Computed values

According to r2SCAN+rVV10, orthorhombic InBF4 (Pnma, orthorhombic) has a formation energy from the elements of -2.73 eV per atom. At the a Pourbaix diagram (r2SCAN, with tabulated energies of ions and oxides) level, hexagonal TiWC2 (P6_3/mmc, hexagonal) (pH: 1) shows a Pourbaix decomposition energy at pH 1 and 0.3 V of 1.68 eV per atom, an atomic fraction lost to dissolution or gas evolution at pH 1 and 0.3 V (excluding O and H) of 75 % and a volume ratio of oxygen-containing solid products to the parent phase at pH 1 and 0.3 V of 1.3. At the r2SCAN+rVV10 level, orthorhombic CsAg2VS4 (Ama2, orthorhombic) shows a G-modulus of 6 GPa and a Young's modulus of elasticity of 17 GPa. According to r2SCAN+rVV10, tetragonal LaNbO4 (I4_1/amd, tetragonal) has a net magnetic moment μ of 0.00 μB per atom. According to r2SCAN, BaGe4O9 (Pnc2) has an atomic volume of 13.5 Å³ per atom. Experimentally, BaGe4O9 (P3) has a volume of 13.17 Å³/atom (diffraction). According to r2SCAN, tetragonal PbTcO3 (I4/mcm, tetragonal) has an atomic volume of 12.6 Å³ per atom. According to r2SCAN+rVV10, V5Te4 (C2/m) has an atomic volume of 21.5 Å³ per atom. According to r2SCANh, wurtzite BeTe (P63mc) has an atomic volume of 22.6 Å³ per atom.